Simulation summary

Task: estimate the revPBE result for ordered Zr0.25Ti0.75Si in Pmm2, No. 25.
Answer: mean density of states in a window of roughly ±0.2 eV centred on E_F 0.478 states/eV per atom

Q: What does optB88-vdW give for Re2HgGa in P4/mmm, No. 123?
A: The mean density of states in a window of roughly ±0.2 eV centred on E_F is 0.927 states/eV per atom and the mean Fermi velocity ⟨v_F⟩ is 4.508 10⁵ m/s.

Q: What does GGA-PBEsol give for LiMgIn2 in F-43m?
A: The mean density of states in a window of roughly ±0.2 eV centred on E_F is 0.491 states/eV per atom and the mean Fermi velocity ⟨v_F⟩ is 9.336 10⁵ m/s.

Q: What does GGA-PBE give for Pt2CuAl2 in P3m1 (on the lattice of Ni2CuAl2)?
A: The mean density of states in a window of roughly ±0.2 eV centred on E_F is 0.393 states/eV per atom.

Q: What does PBE+rVV10L give for FeMn3Zn4 in P4/mmm, No. 123?
A: The mean density of states in a window of roughly ±0.2 eV centred on E_F is 0.628 states/eV per atom, the spin polarization ratio near the Fermi energy is -34.90 % and the largest atomic spin magnetic moment is 2.836 μB.

Task: estimate the r²SCAN result for Ta2Nb2AsBi3 in C2, No. 5 (+2% (001) biaxial strain).
Answer: mean density of states in a window of roughly ±0.2 eV centred on E_F 0.276 states/eV per atom

Task: estimate the AM05 result for CsCl-type AlRu.
Answer: mean density of states in a window of roughly ±0.2 eV centred on E_F 0.778 states/eV per atom and mean Fermi velocity ⟨v_F⟩ 5.664 10⁵ m/s

Q: What does WC give for ordered Sn0.5Ge0.5 in F-43m, No. 216 (remark: doubtful)?
A: The mean density of states in a window of roughly ±0.2 eV centred on E_F is 0.049 states/eV per atom.

Task: estimate the AM05 result for Ca2CdH6 in I4/mmm, No. 139 (lattice parameters set to Ca2HgH6 values).
Answer: mean density of states in a window of roughly ±0.2 eV centred on E_F 0.019 states/eV per atom

Task: estimate the GGA-PBEsol result for Nb6BC3 in Amm2, No. 38.
Answer: mean density of states in a window of roughly ±0.2 eV centred on E_F 0.411 states/eV per atom

Task: estimate the BLYP result for SrZn2Ge2 in I4/mmm, No. 139 (external pressure of 1.5 GPa).
Answer: mean density of states in a window of roughly ±0.2 eV centred on E_F 0.243 states/eV per atom

Task: estimate the GGA-PBEsol result for NbWTaSi6 in I4mm.
Answer: mean density of states in a window of roughly ±0.2 eV centred on E_F 0.235 states/eV per atom

Task: estimate the GGA-PBE result for TaSi3C2Ge2 in P3m1, No. 156.
Answer: mean density of states in a window of roughly ±0.2 eV centred on E_F 0.240 states/eV per atom

Task: estimate the AM05 result for PdFe in Pm-3m (on the lattice of CoFe).
Answer: mean density of states in a window of roughly ±0.2 eV centred on E_F 1.337 states/eV per atom, mean Fermi velocity ⟨v_F⟩ 3.080 10⁵ m/s, spin polarization ratio near the Fermi energy -77.29 % and largest atomic spin magnetic moment 2.746 μB
Experimentally, unstrained PdFe (P4/mmm) has an ordered moment of 3.01 μB (for Fe, extrapolated from room temperature to 0 K, by neutron diffraction).

Task: estimate the r²SCAN result for TaHfWC3 in I4mm, No. 107.
Answer: mean density of states in a window of roughly ±0.2 eV centred on E_F 0.326 states/eV per atom

Q: What does r²SCAN give for PbPd2O3 in Cmmm, No. 65 (external pressure of 8 GPa)?
A: The mean density of states in a window of roughly ±0.2 eV centred on E_F is 0.573 states/eV per atom.

Task: estimate the GGA-PBEsol result for CsCl-type AgZn (-0.75% (001) biaxial strain).
Answer: mean density of states in a window of roughly ±0.2 eV centred on E_F 0.242 states/eV per atom, mean Fermi velocity ⟨v_F⟩ 14.71 10⁵ m/s, energy relative to the unstrained structure 1.110 meV atom⁻¹ and half-trace of the in-plane stress tensor (compression negative) -0.813 GPa

Task: estimate the GGA-PBE result for La2FeAlO6 in P4/mmm (at 3 GPa).
Answer: mean density of states in a window of roughly ±0.2 eV centred on E_F 0.260 states/eV per atom and spin polarization ratio near the Fermi energy -57.01 %

Task: estimate the GGA-PBEsol result for V2ZrSi2 in I4/mmm, No. 139 (lattice parameters set to Co2ZrSi2 values).
Answer: mean density of states in a window of roughly ±0.2 eV centred on E_F 0.369 states/eV per atom, direction-averaged ω_p 2.970 eV, ab-plane unscreened plasma frequency 2.994 eV, Drude ħω_p (c-axis component) 2.921 eV, product of resistivity and electron mean free path, averaged over directions 22.29 10⁻¹⁶ Ω m² and ρλ perpendicular to the c-axis 21.77 10⁻¹⁶ Ω m²

Q: What does SCAN give for ordered Nb0.5Ta0.5Al3 in C2/m, No. 12?
A: The mean density of states in a window of roughly ±0.2 eV centred on E_F is 0.115 states/eV per atom.

Q: What does GGA-PBEsol give for ordered Zr0.75Ti0.25N in R-3m, No. 166 ((0001) in-plane biaxial strain of -3%, no out-of-plane cell relaxation)?
A: The mean density of states in a window of roughly ±0.2 eV centred on E_F is 0.304 states/eV per atom, the energy relative to the unstrained structure is 42.08 meV atom⁻¹ and the half-trace of the in-plane stress tensor (compression negative) is -21.45 GPa.

Q: What does DFT-LDA give for CuGaO2 in P3m1, No. 156?
A: The mean density of states in a window of roughly ±0.2 eV centred on E_F is 0.392 states/eV per atom, the mean Fermi velocity ⟨v_F⟩ is 1.325 10⁵ m/s and the largest atomic spin magnetic moment is 0.000 μB.

Q: What does DFT-LDA give for TaWS4 in P-6m2, No. 187 ((0001) in-plane biaxial strain of +1%, no out-of-plane cell relaxation)?
A: The mean density of states in a window of roughly ±0.2 eV centred on E_F is 0.394 states/eV per atom.

Q: What does DFT-LDA give for a 2D form of TaSnS2Se2 (+1.6% in-plane biaxial strain)?
A: The mean density of states in a window of roughly ±0.2 eV centred on E_F is 0.392 states/eV per atom, the energy relative to the unstrained structure is 3.737 meV atom⁻¹ and the average in-plane stress (tensile positive) is 1.071 N/m.

Q: What does GGA-PBE give for BiFeO3 in R3m, No. 160?
A: The mean density of states in a window of roughly ±0.2 eV centred on E_F is 0.577 states/eV per atom, the spin polarization ratio near the Fermi energy is -59.38 % and the largest atomic spin magnetic moment is 2.704 μB.
In the lab, BiFeO3 (perovskite, R3c) shows an ordered moment of 3.7 μB (for Fe, neutron diffraction).

Task: estimate the r²SCAN result for monoclinic NiTi ((010) in-plane biaxial strain of -4.5%, no out-of-plane cell relaxation).
Answer: mean density of states in a window of roughly ±0.2 eV centred on E_F 0.485 states/eV per atom, mean Fermi velocity ⟨v_F⟩ 2.374 10⁵ m/s, energy relative to the unstrained structure 66.89 meV atom⁻¹ and half-trace of the in-plane stress tensor (compression negative) -19.76 GPa

Task: estimate the revPBE result for 1T-PdTe2 (external pressure of 6 GPa).
Answer: mean density of states in a window of roughly ±0.2 eV centred on E_F 0.461 states/eV per atom and mean Fermi velocity ⟨v_F⟩ 7.095 10⁵ m/s

Task: estimate the WC result for TaVRu2 in P4/mmm (-0.75% biaxial strain in the (001) plane).
Answer: mean density of states in a window of roughly ±0.2 eV centred on E_F 0.908 states/eV per atom and mean Fermi velocity ⟨v_F⟩ 3.683 10⁵ m/s

Task: estimate the r2SCAN+rVV10 result for Zr6AgGa2 in P-62m, No. 189.
Answer: mean density of states in a window of roughly ±0.2 eV centred on E_F 0.927 states/eV per atom

Task: estimate the r²SCAN result for ScTiC2 in R-3m, No. 166.
Answer: mean density of states in a window of roughly ±0.2 eV centred on E_F 0.421 states/eV per atom and mean Fermi velocity ⟨v_F⟩ 5.995 10⁵ m/s

Q: What does GGA-PBE give for HfZrVN3 in Imm2, No. 44 (+2% (001) biaxial strain)?
A: The mean density of states in a window of roughly ±0.2 eV centred on E_F is 0.439 states/eV per atom, the spin polarization ratio near the Fermi energy is 22.37 % and the largest atomic spin magnetic moment is 1.219 μB.

Q: What does r²SCAN give for LaAgO3 in Pm-3m, No. 221 (remark: doubtful)?
A: The mean density of states in a window of roughly ±0.2 eV centred on E_F is 0.169 states/eV per atom.